Simulation summary

C4H12P10S8 (space group P-1, No. 2) | HSEsol | computed E_g^dir 1.004 eV
O2Zr (space group P3121, No. 152) | HSE06@PBE | computed E_g^dir 6.203 eV [experiment: O2Zr (monoclinic, P21/c): smallest direct gap 5.3 eV (electron energy loss spectroscopy)]